DFT results

MACE-MPA-0 (machine-learned potential) gives the ordered W₀.₇₅Mo₀.₂₅ (010) surface (#65) (6.7 Å slab) a surface energy of 3.15 J/m².

DFT (PBE) gives neutral antisite C on the Si sublattice (next to 4 Si) in Si₅C₃ (#215) (32-atom supercell, Si-rich conditions) (remark: doubtful: it includes the strain energy of another functional's geometry) a formation energy of -3.69 eV.

DFT (PBE) gives a neutral Sn monovacancy in tetragonal rutile SnO₂ (simulation box of 24 atoms) a mean outward shift of the defect site's first shell of neighbours of 0.096 Å and a largest shift of a host atom of 0.108 Å.

DFT (PBEsol) predicts that the K-Rb-Hg compound KRbHg₇ (#156) has a formation energy of -0.22 eV per atom.

r2SCAN meta-GGA gives a neutral N interstitial in rock-salt NbC (Fm-3m) (54-atom cell) a largest shift of a host atom of 0.272 Å.

DFT (PBEsol) predicts that a neutral Ga monovacancy (site 1 of 2) in ordered In₀.₅Ga₀.₅N (#156) (32-atom supercell, +1.5% in-plane biaxial strain, (0001)-oriented in the ordered crystal's frame) (remark: doubtful: the moment doesn't fit the electron count, so bands are partly filled on this k-mesh) has a net spin moment of the cell of 2.773 μB and a largest spin moment on one atom of 0.449 μB.

LDA+SOC gives an atomically thin sheet of HfSTe (#156) (2-layer slab) (remark: doubtful) a work function of 5.06 eV.

DFT (PBEsol) gives WMo2 (Fmmm) a density of states within about 0.2 eV of the Fermi level of 0.582 states/eV per atom and a mean Fermi velocity of 7.371 10⁵ m/s.

r2SCAN meta-GGA gives the (110) facet of Ti-W-Rh compound TiWRh₂ (#123) (5.9 Å slab) a density of states within about 0.2 eV of the Fermi level of 0.901 states/eV per atom.

DFT (PBEsol) gives the orthorhombic WP (100) surface (8.5 Å slab) (remark: doubtful: it includes the strain energy of another functional's geometry) a surface energy of 2.51 J/m².

DFT-LDA gives a sheet of CoI2 (P-3m1) (2 layers) (remark: doubtful) a work function of 4.55 eV.

PBEsol+D3(BJ) predicts that an atomically thin sheet of SnSSe (#12) (2-layer slab) has an electron affinity of 5.35 eV.

rev-vdW-DF2 gives AsP (#160) a bulk modulus of 56 GPa.

DFT (PBEsol) gives a neutral In monovacancy in indium gallium oxide (InGaO₃) (#161) (simulation box of 40 atoms) a net spin moment of the cell of 2.998 μB and a largest spin moment on one atom of 0.385 μB.

LAK gives a neutral W monovacancy (site 1 of 3) in tantalum tungsten nitride (TaW₃N₄) (#5) (simulation box of 24 atoms) a density of states within about 0.4 eV of the Fermi level of 0.269 states/eV per atom.

DFT-LDA predicts that a neutral S monovacancy (next to 1 Cd and 3 Mg) in ordered Mg₀.₅Cd₀.₅S (#156) (36-atom supercell, elemental reference states) has a formation energy of 3.69 eV.

DFT (PBEsol) gives the (112̄0) facet of Co-Zn compound CoZn (#187) (6.4 Å slab) a work function of 4.24 eV.

HSE06@PBE gives ordered Ba₁.₅Sr₀.₅ZrO₄ (#38) a calculated band gap of 5.05 eV.

revTPSS gives chromium tungsten molybdenum oxide (CrWMo₂O₁₂) (#1) (remark: doubtful: it includes the strain energy of another functional's geometry) an energy of mixing from WMoO6 and CrMoO6 in the P21 structure of 13.94 meV/atom.

MACE-MPA-0 (machine-learned potential) gives the (100) surface of In5P4As (I-4m2) (8.5 Å film) a surface energy of 0.53 J/m².

DFT (PBEsol) predicts that Ge3Si5 (Pmm2) has a lattice constant a of 3.906 Å, a lattice constant b of 3.915 Å and a lattice constant c of 11.04 Å.

r2SCAN meta-GGA predicts that Cd₃Hg₃S₃Te₂Se (#157) has a formation energy of -0.46 eV per atom.

DFT (PBEsol) gives half-Heusler TiNiSi a bulk modulus of 171 GPa.

MACE-MPA-0 (machine-learned potential) predicts that La₈O₄SeS₇ (#1) has a transverse speed of sound in a polycrystal of 2.415 km/s and an elastic Debye temperature of 282.9 K.

AM05 predicts that the CoNiGeSi (010) surface (#31) (5.3 Å slab) has a work function of 4.52 eV.

HSE06@PBE gives the zinc blende MgTe (110) surface (6.9 Å slab) a calculated band gap of 3.06 eV. Experimentally, bulk MgTe (F-43m) has a band gap of 3.5 eV (quoted in the Experimental column of Table 1).

DFT (PBEsol) predicts that the beta-Co (001) surface (15.7 Å slab) has a density of states within about 0.2 eV of the Fermi level of 1.148 states/eV per atom, a spin polarisation near the Fermi level of -74.22 % and a largest spin moment on one atom of 1.844 μB.

r2SCAN meta-GGA gives scheelite-type YAsO4 (I41/a) a volume of 11.7 Å³ per atom. Measurements on YAsO4 (I41/amd) find a volume of 12.40 Å³/atom (diffraction).

optB88-vdW gives a C dopant on a N site (next to 4 Hf and 2 Ti) in ordered Hf₀.₇₅Ti₀.₂₅N (#221) (sublattice concentration 1/16) (remark: doubtful: it includes the strain energy of another functional's geometry) a substitution energy of 1.42 eV.

DFT (PBE) gives a neutral native Ga interstitial in Ga₃AsSb₂ (#156) (24-atom supercell, elemental reference states) a formation energy of 1.50 eV.

DFT (PBEsol) gives Cd2SeS (Cm) a mean distance from Se to its 4 nearest neighbours of 2.630 Å and a mean distance from S to its 4 nearest neighbours of 2.527 Å.

MACE-MPA-0 (machine-learned potential) predicts that the TiOF (0001) surface (#166) (17.3 Å slab) has a surface energy of -0.13 J/m².